r²SCAN predicts that IrNi2Ge4 (space group R-3m, rhombohedral) has an average DOS within approximately ±0.2 eV of the Fermi level of 0.325 states/eV per atom.

PBEsol+SOC predicts that Nd2CuO4 (space group I4/mmm, tetragonal) has an average DOS within approximately ±0.2 eV of the Fermi level of 1.405 states/eV per atom, a maximum atom-resolved spin moment of 2.669 μB and a largest magnitude of the atomic orbital moment μL of 2.169 μB. When Nd2CuO4 (I4/mmm) is measured, the ordered moment is 1.3 μB (for Nd, roughly, at 0.4 K, by neutron scattering, on a single crystal).

GGA-PBEsol predicts that Mg4IrPtAl2 (space group P-6m2, hexagonal) (biaxially strained by +2% in the (0001) plane, cell otherwise fixed) has an average DOS within approximately ±0.2 eV of the Fermi level of 0.492 states/eV per atom and an average of the two in-plane principal stresses (tension taken as positive) of 4.973 GPa.

r2SCAN+rVV10 predicts that Ta7Ge (space group Pm-3, cubic) has an average DOS within approximately ±0.2 eV of the Fermi level of 0.679 states/eV per atom.

LDA predicts that TiMn2Se6 (space group P-3m1, trigonal) has an average DOS within approximately ±0.2 eV of the Fermi level of 0.497 states/eV per atom, a degree of spin polarisation around EF of -25.84 % and a maximum atom-resolved spin moment of 3.043 μB.

GGA-PBEsol gives Ti2GeN (space group P6_3/mmc, hexagonal) an average DOS within approximately ±0.2 eV of the Fermi level of 0.519 states/eV per atom.

r²SCAN predicts that Ta2IrAl5 (space group C2/m) has an average DOS within approximately ±0.2 eV of the Fermi level of 0.482 states/eV per atom.

HSE gives Nb2PtPd3 (space group Pmm2, orthorhombic) an average DOS within approximately ±0.2 eV of the Fermi level of 0.462 states/eV per atom.

LDA gives Rh7Cd (space group Fm-3m, cubic) (fixed Rh7In cell) an average DOS within approximately ±0.2 eV of the Fermi level of 1.268 states/eV per atom.

GGA-PBEsol predicts that Zr4AsSe5 (space group C2/m, monoclinic) (ε_biax = +1.2% in the (001) plane) has an average DOS within approximately ±0.2 eV of the Fermi level of 0.414 states/eV per atom, a strain-induced change in total energy of 3.006 meV atom⁻¹ and an average of the two in-plane principal stresses (tension taken as positive) of 1.705 GPa.

LDA gives MnRuBr6 (space group C2/m, monoclinic) an average DOS within approximately ±0.2 eV of the Fermi level of 0.859 states/eV per atom, a degree of spin polarisation around EF of -8.49 % and a maximum atom-resolved spin moment of 4.257 μB.

GGA-PBEsol gives EuMg5 (space group Cmmm, orthorhombic) (remark: not the ground state; doubtful) an average DOS within approximately ±0.2 eV of the Fermi level of 0.953 states/eV per atom.